DFT results

Formula	Space group	System	observed	Theory	Remark	Result
ordered Sn$_{0.2}$Si$_{0.8}$C	No. 119	neutral Si-on-C antisite (SiC) (site 3 of 3), 50-atom cell	-	r2SCAN	-	average outward breathing displacement of the defect's nearest neighbours 0.254 Å; max. displacement of host atoms 0.271 Å
Bi$_{2}$Sb$_{4}$Te$_{6}$Se$_{3}$	-	sheet	-	HSE06	-	ionization energy 5.52 eV
SnAg$_{2}$Te$_{3}$ (100) surface	No. 44	9.1 Å film	-	SevenNet-0 (machine-learned potential)	-	surface energy σ 0.16 J m-2
ilmenite-type NbNaO$_{3}$ (10$\bar{1}$1) surface	-	4.5 Å film	bulk NbNaO3 (Pbcm): smallest direct gap = 4.45 eV (295 K, spectroscopic ellipsometry)	r2SCAN	-	calculated E$_{g}$^dir 4.364 eV
SnTiSe$_{4}$O$_{12}$	No. 2	-	-	PBEsol	-	electron effective mass 2.26 mₑ
Sn$_{3}$In	No. 225	-	-	r2SCAN	doubtful: the k-mesh, or the interpolation on it, may be too coarse	volume 27.3 Å³/atom
Pt$_{3}$TeSe$_{5}$	No. 146	-	-	PBE+D3(BJ)	-	calculated energy band gap 0.00 eV
YLaO$_{3}$	No. 156	neutral vacancy on the O sublattice (VO) (4-fold site), 30-atom cell	-	PBE	-	average outward breathing displacement of the defect's nearest neighbours 0.000 Å; max. displacement of host atoms 0.100 Å
ordered Ge$_{0.5}$Si$_{0.5}$O$_{2}$ (010) surface	No. 65	9.2 Å film	-	PBE0@PBE	-	CBM depth below vacuum 4.59 eV
ordered Sn$_{0.25}$Ge$_{0.75}$ (11$\bar{2}$0) surface	No. 156	8.3 Å film, hydrogen-capped	-	PBEsol	-	calculated energy band gap 1.10 eV
cubic BAs	F-43m	-	-	PBEsol	-	formation enthalpy -0.03 eV per atom
ordered SnGe$_{1.5}$Si$_{0.5}$N$_{4}$	No. 8	neutral vacancy on the Sn sublattice (VSn) (4-fold site), 28-atom cell	-	optB88-vdW	-	total spin moment per cell 3.984 μB; largest on-site spin moment 0.574 μB
beta-SrSi$_{2}$ (100) surface	No. 141	8.8 Å film	-	optB88-vdW	-	surface energy σ 0.91 J m-2
AlIn$_{5}$As$_{6}$	No. 1	neutral Al-on-As antisite (AlAs) (site 1 of 6), 24-atom cell, from the pure elements	-	r2SCAN	doubtful	E$_{form}$ 2.36 eV
NiCoSi$_{4}$ (001) surface	No. 12	12.9 Å film	-	PBEsol	-	surface energy σ 2.02 J m-2
RbO	No. 71	-	-	PBEsol	-	static k value 6.1
Ir2P	Fm-3m	B substituting for P, 1 in 8	-	PBEsol	doubtful	DOS near E$_{F}$ (about ±0.4 eV) 0.464 states/eV per atom
LaOBiTe$_{2}$ (110) surface	No. 129	8.5 Å film	-	PBEsol	-	CBM depth below vacuum 4.10 eV
ordered W$_{0.5}$Mo$_{0.5}$O$_{3}$	No. 6	sheet, 1 layer	-	rVV10	doubtful	CBM depth below vacuum 7.01 eV
hexagonal ReB$_{2}$ (10$\bar{1}$0) surface	-	10.1 Å film	-	RPBE	doubtful: it includes the strain energy of another functional's geometry	surface energy σ 3.01 J m-2
vacancy-ordered double perovskite MoCs$_{2}$Cl$_{6}$	No. 225	neutral vacancy on the Mo sublattice (VMo), 36-atom cell, from the pure elements	-	r2SCAN	doubtful: it includes the strain energy of another functional's geometry	E$_{form}$ 8.32 eV
cubic KBH4	F-43m	(110) surface, 9.4 Å film	-	MACE-MPA-0 (machine-learned potential)	-	surface energy σ 0.31 J m-2
TlI (001) surface	No. 225	14.2 Å film	TlI (Cmcm): ionisation energy = 5.6 eV (photoelectric emission)	revPBE	-	ionization energy 5.43 eV
SnPbTe$_{2}$ (11$\bar{2}$0) surface	No. 166	6.8 Å film	-	PBE	-	surface energy σ 0.42 J m-2